Calculated properties

Within r2SCAN+rVV10, Gd5Bi3 (P63/mcm) is found to have an average volume per atom of 29.7 Å3/atom.
Within r²SCAN, Ti2Zn3O7 (Cmc21) is found to have an average volume per atom of 10.2 Å3/atom.
AmScO3 (Pnma) was studied in r²SCAN, where its average volume per atom equals 12.8 Å3/atom.
Within r2SCAN+rVV10, MoWTe2Se2 (P-6m2) is found to have an average volume per atom of 23.0 Å3/atom.
PtPdW (Imm2) was studied in r²SCAN, where its average volume per atom equals 15.0 Å3/atom.
As measured, C12H12Br4CuN2 (P-1) has a volume of 12.62 Å³/atom (120 K, diffraction). C12H12Br4CuN2 (P-1) was studied in r2SCAN+rVV10, where its average volume per atom equals 12.2 Å3/atom.
Ga6PdMg2 (C2/m) was studied in r²SCAN, where its average volume per atom equals 17.6 Å3/atom.
Within r²SCAN, RbSb2O4(PO4) (C2/c) is found to have an average volume per atom of 14.0 Å3/atom.
Within r2SCAN+rVV10, ScAgCs2Br6 (Fm-3m) is found to have an average volume per atom of 32.5 Å3/atom.
PtCa3Ba (Pm-3m) was studied in r²SCAN, where its average volume per atom equals 38.2 Å3/atom.
Within r2SCAN+U, Co2SrBaO6 (P-6m2) is found to have an average volume per atom of 12.6 Å3/atom.
PtPdCo (C2/m) was studied in r²SCAN, where its average volume per atom equals 13.9 Å3/atom.